formula & symmetry & system & observed & functional & remark & result \\
\hline
Zn15CaSi8O40 & P1 & (11-1) surface & - & r2SCAN meta-GGA & may be polar & surface energy 0.98 J/m2 \\
ZnCd4Te5 & I-4 & - & ZnCd4Te5 (alloy, F-43m): band gap = 1.57 eV (300 K, optical transmission cut-on) & HSE06 hybrid DFT & - & theoretical band gap 1.63 eV \\
ZrHf3N & Cm & (001) surface & - & r2SCAN meta-GGA & - & adsorption energy of H by r2SCAN -1.22 eV \\
W3Ta2N6 & P63/mcm & - & - & r2SCAN meta-GGA & - & volume 10.9 Å³/atom \\
Y3PtAg2 & P-3m1 & (10-13) surface & - & r2SCAN meta-GGA & - & surface energy 1.12 J/m2 \\
Sn2ZnHgSb4 & I-4 & (100) surface & - & r2SCAN+rVV10 & - & surface energy 0.52 J/m2 \\
VPt3 & Pm-3m & (111) surface & - & BEEF-vdW, on RPBE's structures & - & adsorption energy of H by BEEF-vdW -0.25 eV; adsorption energy of O by BEEF-vdW -0.80 eV; adsorption energy of H less that of O by BEEF-vdW 0.55 eV \\
6H-perovskite Ir2ZrBa3O9 & - & neutral v_O, O-rich & - & r2SCAN meta-GGA & - & formation energy 3.23 eV \\
Ga7Te10 & R32 & Ca_Ga & - & r2SCAN+rVV10, against HSE06's band edges & - & defect's donor level, below the conduction-band bottom 1.31 eV; defect's acceptor level, above the valence-band top 0.64 eV; defect's deepest level, from the nearer band edge 0.64 eV \\
Ga2BaAs2 & P21/c & - & - & DD-r2SCANH with spin-orbit coupling & - & excess of the least direct gap over the band gap by DD-r2SCANH 0.14 eV \\
chalcopyrite lithium indium diselenide & - & - & LiInSe2 (Pna21): band gap = 2.83 eV (298 K); LiInSe2 (orthorhombic, Pna21): band gap = 2.86 eV (direct) & HSE06 hybrid DFT & - & theoretical least direct gap 2.61 eV; theoretical band gap with spin-orbit coupling 2.49 eV \\
Sn3Cd2O8 & C2/m & - & - & r2SCAN meta-GGA & - & density 6.67 g/cm³; energy above competing phases 41 meV/atom; cohesive energy 4.32 eV/atom \\
InDy2Te & Cmcm & neutral v_In, In-rich & - & r2SCAN+rVV10 & - & formation energy 2.71 eV \\
ScIn3O6 & Ia-3 & - & - & a fit to the RPA's screening (on r2SCAN's bands) & - & inverse range of the screening 1.38 Å⁻¹ \\
CuSn3Ge8Te12 & Cm & - & - & r2SCAN+rVV10 & - & shear modulus 19 GPa; Young's modulus 48 GPa \\
SnAlPd & F-43m & - & - & r2SCAN meta-GGA & - & formation energy -0.49 eV/atom \\
Cd3Au & P63cm & - & - & r2SCAN+rVV10 & - & magnetic moment 0.00 μB/atom \\
ferroelectric orthorhombic zirconia & - & - & - & G₀W₀@r2SCAN & - & theoretical excess of the least direct gap over the band gap by G0W0, before the exciton 0.15 eV \\
silica & C2/m & O_i & - & r2SCAN meta-GGA & - & binding energy of one added O atom -2.03 eV; volume that one added O atom takes up -26.5 Å³; change of the cell's net moment with one O atom added 0.00 μB \\
Ga4Fe5Tc & Pmmm & - & - & r2SCAN meta-GGA & - & magnetic moment 0.00 μB/atom \\
Sn3Zn2O8 & C2/m & - & - & r2SCAN meta-GGA & - & formation energy -1.71 eV/atom \\
Cd2Hg2MgTe5 & I-4m2 & K_i & - & r2SCAN+rVV10 & - & volume that one added K atom takes up 28.6 Å³; change of the cell's net moment with one K atom added 0.00 μB \\
Pt3Li2Si & R-3m & - & - & HSE06 hybrid DFT & - & theoretical band gap 0.00 eV \\
4H-barium manganite & - & (10-10) surface & - & r2SCAN+U & - & ionization potential 4.25 eV \\